Calculated properties

[HSE06] Ni2Mo3O8 in P6_3mc, no. 186, silicon substitutional on oxygen (next to 2 Mo and 2 Ni), 1 in 16 (remark: doubtful): calculated widest DOS gap near the Fermi level EF = 1.606 eV, calculated occupied-unoccupied gap = 1.606 eV, total magnetization of the cell = 6 μB, highest spin magnetic moment among all atomic sites = 1.749 μB [lab value: undoped Ni2Mo3O8 (polar hexagonal A2Mo3O8 (kamiokite type), P63mc): band gap = 1.7 eV (single crystal, optical transmittance)]
[AM05] MgYPt2 in Fm-3m, neutral Y-on-Pt antisite, 32-atom cell: N(E) within ~0.4 eV of EF = 0.477 states/eV per atom
[HSE06] Cd4MgZn3S2Te6 in Cm, no. 8 (remark: doubtful: it includes the strain energy of another functional's geometry): mixing enthalpy with respect to P3m1 Cd2Zn2STe3 and P3m1 Cd2Mg2STe3 = -19.64 meV/atom
[PBEsol] Cs2Ni3S4 in Fmmm, no. 69, (110) surface plane, 5.0 Å film: surface energy γ = 0.73 J/m2